Calculated properties

At the M05-2X level, stannite Cu2ZnGeS4 (I-42m) (-1% biaxial strain in the (001) plane) shows a computed lowest direct bandgap of 4.522 eV. Measurements on unstrained Cu2ZnGeS4 (stannite, I-42m) find a band gap of 2.25 eV (300 K, direct).
At the PBEsol on HSE06 bands with spin–orbit coupling level, SnSiO4 (Cmmm, orthorhombic) (+1% biaxial strain in the (010) plane) shows an electron mobility (directional average, 300 K) of 353.3 cm² V⁻¹ s⁻¹, an electron mobility at room temperature averaged over directions in the strained plane of 378.9 cm² V⁻¹ s⁻¹ and a μe at room temperature (⊥ strained plane) of 302.1 cm² V⁻¹ s⁻¹.
At the HSE level, Li2InGaS4 (I-4, tetragonal) shows a computed energy gap of 3.69 eV.
At the r²SCAN level, CoCu4 (C2/m, monoclinic) shows an atomic volume of 11.3 A^3/atom.
At the Stillinger-Weber (force field) level, Cd4Zn3S6Se (R3m, rhombohedral) (at 4 GPa) shows a lowest optical phonon frequency at Γ (imaginary shown as negative) of 39.57 cm^-1.
According to GGA-PBEsol, SrNiAuCd (R3m, rhombohedral) (+1.5% biaxial strain in the (11-20) plane) (remark: without LO-TO splitting) has a highest optical phonon frequency at Γ of 201 cm^-1.
According to GGA-PBEsol, zinc blende CdS (+0.75% uniaxial strain along [111]) has an atomic volume of 24.9 A^3/atom. In the lab, unstrained CdS (F-43m) shows a volume of 24.81 Å³/atom (diffraction).
According to r²SCAN, Sn5ZnS3Se3 (R3, rhombohedral) (on the lattice of Cd5ZnS3Se3) has a density of states within about 0.4 eV of the Fermi energy of 0.326 states/eV per atom.
At the RS-DDH level, InTaO4 (C2/m) (+1.5% uniaxial strain along [010]) shows a computed energy gap of 5.97 eV.
At the GGA-PBEsol level, TiCuAl5 (P4/mmm) shows an E_f of -0.22 eV atom⁻¹.
At the GGA-PBEsol level, α-Pt2Si shows an E_f of -0.50 eV atom⁻¹. Experimentally, Pt2Si (I4/mmm) has a formation enthalpy of -213 kJ/mol (298 K).
According to r²SCAN+SOC, Sr2Ag3In (Cm, monoclinic) has an E_f of -0.35 eV atom⁻¹.
According to LDA, MgZnSeS (Cc, monoclinic) has a computed energy gap of 2.08 eV.
At the HISS level, D022 VPd3 (I4/mmm) shows a density of states within about 0.2 eV of the Fermi energy of 0.270 states/eV per atom, a spin polarization around the Fermi energy of -32.91 % and a maximum atom-resolved spin moment of 2.444 μB.
At the r²SCAN+D3(BJ)-ATM level, Cs2SeF2Br2Cl2 (Fmmm) shows an E_f of -1.68 eV atom⁻¹.
According to GGA-PBEsol, MoPd4 (R-3m, rhombohedral) (-1.5% biaxial strain in the (0001) plane) has a density of states within about 0.2 eV of the Fermi energy of 1.266 states/eV per atom, a strain energy of 9.649 meV/atom and a mean in-plane stress (negative in compression) of -7.341 GPa.
According to OFR2, LaHf2Al4 (I4/mmm, tetragonal) (on the lattice of LaNb2Al4) has a density of states within about 0.2 eV of the Fermi energy of 0.888 states/eV per atom.
At the GGA-PBEsol level, CsRb5Au2Br4 (C2/m, monoclinic) shows a lowest optical phonon frequency at Γ (imaginary shown as negative) of 31.51 cm^-1, an average high-frequency dielectric constant of 2.990 and a n_avg (long-wavelength limit, mean over directions) of 1.729.
At the RS-DDH level, Cd3HgS4 (P3m1, trigonal) shows a computed lowest direct bandgap of 1.669 eV.
At the optB88-vdW level, Y3PtAl3Sn2 (P-62m, hexagonal) (on the lattice of Y3CoAl3Sn2) shows a density of states within about 0.2 eV of the Fermi energy of 0.520 states/eV per atom.
According to PBEsol+U, Cu2AlGaS4 (I-4, tetragonal) has an atomic volume of 18.2 A^3/atom.
At the r²SCAN+D3(BJ) level, Cu3TaSeS2Te (Cm) (remark: doubtful: it includes the strain energy of another functional's geometry) shows an E_f of -0.58 eV atom⁻¹.
According to DD-RSH-CAM, AlN (P4_2/mnm, tetragonal) (+3% uniaxial strain along [110], other dimensions held) has a computed energy gap of 5.74 eV. As measured, unstrained AlN (phase not stated) has a band gap of 6.2 eV (298 K, second group's measurement, ±0.1 eV, optical absorption).
At the HSE12 level, Pd9CdIn2 (P-3m1) shows an atomic volume of 16.0 A^3/atom.